DFT results

formula & space group & system & theory & formation energy per atom [eV per atom] & observed \\
\hline
GeSe6Y2Zr & #2 & - & r2SCAN+rVV10 & -1.57 & - \\
Li2Cu2O3 & C2 & - & r²SCAN & -1.24 & - \\
Bi2LaO6Sc & #1 & - & r2SCAN+rVV10 & -2.59 & - \\
FeGaO3 & #8 & - & r2SCAN+U & -1.92 & - \\
NbO4Zr & #113 & - & r²SCAN & -3.22 & - \\
BLiO4Si & #146 & - & r²SCAN & -2.74 & - \\
MoNi2Se5 & #187 & - & r2SCAN+rVV10 & -0.43 & - \\
CrN9Ta17 & #1 & - & r²SCAN & -0.92 & - \\
Zr2IrPtGeSb & Pmm2 & - & r²SCAN & -1.09 & - \\
BiCo2Se5Y & #63 & - & r2SCAN+rVV10 & -0.71 & - \\
ZnCo2HfO6 & Pna21 & - & r2SCAN+U & -1.99 & - \\
NbSn3Te5 & #143 & - & r2SCAN+rVV10 & -0.33 & - \\
AlHf2O3 & #194 & - & r²SCAN & -2.70 & - \\
C3Nb3Sb & #99 & - & r²SCAN & 0.15 & - \\
Au2SiTe5W & #2 & - & r2SCAN+rVV10 & -0.02 & - \\
Ag3AsSn6 & #11 & treated as non-magnetic & r²SCAN & 0.04 & - \\
Y2Mo2O7 & I41/a & - & r2SCAN+U & -2.96 & - \\
CoCuO4V & #63 & - & r2SCAN+U+rVV10 & -1.68 & - \\
F6NbV & #2 & - & r2SCAN+U & -3.18 & - \\
AuOSb & #2 & - & r2SCAN+rVV10 & -0.72 & - \\
CrGa2O5 & #9 & - & r2SCAN+U & -2.08 & - \\
FeO2Rb & #182 & - & r2SCAN+U & -1.70 & - \\
CaGa5Si3 & #12 & treated as non-magnetic & r²SCAN & -0.20 & - \\
O4SiZr & #141 & - & r²SCAN & -3.42 & formation enthalpy -2024 kJ/mol, or -3.496 eV/atom (298 K, NIST-JANAF thermochemical tables) \\
Au4MoTe4 & #147 & - & r2SCAN+rVV10 & 0.03 & - \\
BaCa2O3 & #164 & - & r²SCAN & -3.00 & - \\
Cu2RuTe3 & #6 & - & r2SCAN+rVV10 & -0.17 & - \\
LaMo3N5 & #28 & - & r²SCAN & -0.91 & - \\
BiF3Sc2 & #10 & - & r2SCAN+rVV10 & -3.10 & - \\
Sc2Te5W & #2 & - & r2SCAN+rVV10 & -0.91 & - \\
F5Sb2 & #5 & - & r2SCAN+rVV10 & -2.38 & - \\
N3RhTi4 & #166 & - & r²SCAN & -1.62 & - \\